First-principles data

[DFT-HSE06] triclinic MoSi8As7S8 (space group P1, #1): theoretical band-gap energy = 1.40 eV
[DFT-r2SCAN] Ca16GaAl23O52 (space group I-4): average volume per atom = 14.8 Å³/atom
[DFT-r2SCAN] orthorhombic Al5Ca (space group Cmcm, #63): ΔH_f = -0.14 eV/atom
[r2SCAN+rVV10] tetragonal AlInZnS4 (space group I-4, #82): rigidity modulus = 25 GPa, modulus of elasticity in tension = 64 GPa
[DFT-r2SCAN] orthorhombic Ga9Os2Lu3 (space group Immm, #71): rigidity modulus = 74 GPa, modulus of elasticity in tension = 184 GPa
[DFT-r2SCAN] Ho2NiSi3 (space group Fmmm), (011) surface, no spin: E_vac − E_F = 3.32 eV
[DFT-r2SCAN] orthorhombic VCrCuS4 (space group Imma, #74): average volume per atom = 17.1 Å³/atom
[DFT-r2SCAN] monoclinic Ti3FeNaO8 (space group Cm, #8), (010) surface: r2SCAN energy change on adsorption of CH4 without dissociation = -0.18 eV
[r2SCAN+rVV10, averaged at 300 K] rhombohedral GaCdSbSe (space group R3m, #160): direction-averaged hole mass = 0.34 m₀
[r2SCANh] monoclinic Ta3Bi8Y4SbO28 (space group P2/m, #10): magnetic moment per atom = 0.00 μB per atom
[r2SCAN+rVV10] tetragonal zinc tin arsenide (space group P-4m2, #115): equilibrium crystal shape (ECS) elongation = 1, flatness of the equilibrium crystal habit = 1.21, area fraction of the dominant facet family in the Wulff shape = 31 %, average surface energy of the equilibrium crystal shape = 0.82 J m⁻², formation energy of a 5 nm nanoparticle = -0.087 eV/atom, sphericity Ψ of the equilibrium particle shape = 0.96
[r2SCAN+rVV10] orthorhombic In3Ni (space group Pnma, #62): rigidity modulus = 34 GPa, modulus of elasticity in tension = 89 GPa
[r2SCAN+rVV10] RbLiMoO4 (space group Cc): ΔH_f = -2.32 eV/atom
[DFT-r2SCAN] Ag2BeSiTe4 (space group I-42m), no spin: mass density = 5.61 g/cc, cohesive energy = 3.05 eV/atom
[RPA, on RPBE's structures] orthorhombic Nb4O5 (space group Cmmm, #65), (010) surface, sites: 1: CO adsorption energy (RPA) = -0.55 eV
[r2SCAN+U] tetragonal MoSc2O6 (space group P4_2/mnm, #136): smallest principal value of the conduction-band effective mass tensor = 1.47 m₀, effective electron mass m_n* in the direction of largest mass = 4.77 m₀, interband spacing to the next-higher band at the electron band edge = 0.13 eV, closest approach in energy of the next band to the lowest conduction band in the vicinity of the CBM = 0.12 eV, magnitude of the exchange splitting of the conduction band edge = 0.00 eV, minimum eigenvalue of the hole effective-mass tensor = 2.02 m₀
[DFT-r2SCAN] orthorhombic Au3Hf (space group Pmmn, #59), (011) surface: E_vac − E_F = 4.93 eV
[r2SCAN+rVV10] cubic potassium aluminate (space group Fd-3m, #227): rigidity modulus = 41 GPa, modulus of elasticity in tension = 108 GPa
[DFT-r2SCAN] rhombohedral AgY4Se3 (space group R-3m, #166): ΔH_f = -1.56 eV/atom
[DFT-HSE06] RbBaP (space group P4/nmm): theoretical minimum direct band gap = 1.37 eV, mass density = 3.35 g/cc, decomposition energy ΔE_d (compound minus competing phases) = 57 meV/atom
[DFT-r2SCAN] rhombohedral Al8Zr12N3 (space group R32, #155): ΔH_f = -0.83 eV/atom
[DFT-r2SCAN] monoclinic SnCdCu2Te2S2 (space group C2, #5): average volume per atom = 25.4 Å³/atom
[DD-RSH-CAM with spin-orbit coupling] β-bismuth tantalate: theoretical energy by which the lowest direct gap exceeds the band gap with the DD-RSH-CAM functional = 0.02 eV
[DFT-r2SCAN] L21 GaNi2Sc: average volume per atom = 13.4 Å³/atom; vs expt.: volume = 13.67 Å³/atom (diffraction)